Calculations on the magnesium titanium boride MgTi₂B₆ [P6/mmm] with HSE03 yield a density of states within about 0.2 eV of the Fermi level of 0.171 states/eV per atom.
Calculations on the Ti-Co-Pt compound Ti₆CoPt [I4/mmm] (-1% biaxial strain in the (001) plane) with MS-PBEl (remark: doubtful: the average over energy may be far from the value at the Fermi level itself, and can even change the other way) yield a density of states within about 0.2 eV of the Fermi level of 1.170 states/eV per atom.
With PBEsol, we obtain for the Mn-Au compound MnAu₂ [C2/m] (on the lattice of MnPd2) a density of states within about 0.2 eV of the Fermi level of 0.496 states/eV per atom and a largest spin moment on one atom of 3.539 μB. When unstrained MnAu2 (I4/mmm) is measured, the ordered moment is 3.5 μB (for Mn).
With PBEsol, we obtain for the Nb-Ni-Pt compound Nb₂NiPt [Pmm2] (at 2 GPa) a density of states within about 0.2 eV of the Fermi level of 0.972 states/eV per atom and a mean Fermi velocity of 3.333 10⁵ m/s.
Calculations on the Fe-Ir-Pd compound Fe₂Ir₂Pd₃ [R3m] (on the lattice of Fe2Co2Pd3) with r2SCAN yield a density of states within about 0.2 eV of the Fermi level of 0.943 states/eV per atom, a spin polarisation near the Fermi level of 0.76 % and a largest spin moment on one atom of 3.223 μB.
Calculations on the Cr-Fe-Al compound CrFe₅Al₂ [I4/mmm] with PBEsol yield a density of states within about 0.2 eV of the Fermi level of 0.898 states/eV per atom, a spin polarisation near the Fermi level of 39.13 %, a shear modulus (Hill average) of 115.4 GPa, a Young's modulus (Hill average) of 294.9 GPa, an elastic constant C11 of 396.8 GPa and an elastic constant C12 of 84.92 GPa.
With LDA (VWN), we obtain for Cr7Ru [I4/mmm] (remark: doubtful: a missing or small moment may come from starting with too little spin, or none) a density of states within about 0.2 eV of the Fermi level of 1.307 states/eV per atom and a largest spin moment on one atom of 0.000 μB.
Calculations on Sn₃S₃Se₂Te [P3m1] (+1.6% biaxial strain in the (0001) plane) with HSE06+D3(BJ) (remark: doubtful: the average over energy may be far from the value at the Fermi level itself, and can even change the other way) yield a density of states within about 0.2 eV of the Fermi level of 0.072 states/eV per atom.
With HSE06, we obtain for TaSi3C4 [Amm2] a density of states within about 0.2 eV of the Fermi level of 0.179 states/eV per atom.
Calculations on BaMg2Pd [Cmcm] with GAM (remark: doubtful: the k-mesh, or the interpolation on it, may be too coarse) yield a density of states within about 0.2 eV of the Fermi level of 0.631 states/eV per atom.
Calculations on MgCo₂AsP [I4mm] with HISS yield a density of states within about 0.2 eV of the Fermi level of 0.427 states/eV per atom.
Calculations on ordered Ga₀.₅Al₀.₅Ni [Fm3̄m] with rMS-RPBEl yield a density of states within about 0.2 eV of the Fermi level of 0.428 states/eV per atom and a mean Fermi velocity of 7.144 10⁵ m/s.
With HSE06, we obtain for the Pt-Ag compound Pt₃Ag₇ [C2/m] a density of states within about 0.2 eV of the Fermi level of 0.246 states/eV per atom.
With OFR2, we obtain for the Ca-Cu-Ga compound CaCu₂Ga [R3̄m] (on the lattice of CaCu2Al) a density of states within about 0.2 eV of the Fermi level of 0.410 states/eV per atom and a mean Fermi velocity of 7.392 10⁵ m/s.
With r2SCAN+D3(BJ), we obtain for the Al-Cu compound Al₂Cu [P3̄m1] a density of states within about 0.2 eV of the Fermi level of 0.295 states/eV per atom.
Calculations on ordered Sn₀.₅Ge₀.₅ [P6₃mc] with PBEsol yield a density of states within about 0.2 eV of the Fermi level of 0.043 states/eV per atom and an energy relative to the Amm2 structure of -67.44 meV/atom.
With LDA (VWN)+SOC, we obtain for B1 TaC a density of states within about 0.2 eV of the Fermi level of 0.325 states/eV per atom and a mean Fermi velocity of 9.199 10⁵ m/s.
Calculations on the manganese germanide Mn₂Ge [P6₃/mmc] (+2.25% biaxial strain in the (0001) plane, other dimensions held) with PBEsol yield a density of states within about 0.2 eV of the Fermi level of 0.935 states/eV per atom, a spin polarisation near the Fermi level of -16.11 %, a largest spin moment on one atom of 2.382 μB, a magnetocrystalline anisotropy (positive for an easy axis) of 0.178 meV/atom, a magnetocrystalline anisotropy per volume (positive for an easy axis) of 2.250 MJ/m³ and an orbital moment of the most magnetic element of 0.034 μB.
Calculations on the hafnium zirconium palladium antimonide Hf₃Zr₃PdSb₂ [P6̄2m] with OFR2 yield a density of states within about 0.2 eV of the Fermi level of 0.617 states/eV per atom.
Calculations on the Ni-Pt-Al compound NiPtAl₂ [P4/mmm] (+1.5% shear strain between [100] and [001]) with HSE06 yield a density of states within about 0.2 eV of the Fermi level of 0.271 states/eV per atom, a mean Fermi velocity of 9.868 10⁵ m/s, an energy relative to the unstrained cell of 0.932 meV/atom and a shear stress of 1.550 GPa.
Calculations on the lanthanum cobalt arsenide LaCoAs [I4₁md] with r2SCAN+rVV10 yield a density of states within about 0.2 eV of the Fermi level of 0.984 states/eV per atom.
With OFR2, we obtain for the gold tantalum sulfide AuTaS₃ [Cmcm] (at 12 GPa) a density of states within about 0.2 eV of the Fermi level of 0.051 states/eV per atom.
With HSE06, we obtain for the potassium iron sulfide KFe₂S₂ [I4/mmm] a density of states within about 0.2 eV of the Fermi level of 0.222 states/eV per atom.
Calculations on the Lu-Pb compound LuPb [I4₁/amd] with LDA (VWN) yield a density of states within about 0.2 eV of the Fermi level of 0.375 states/eV per atom and a mean Fermi velocity of 5.282 10⁵ m/s.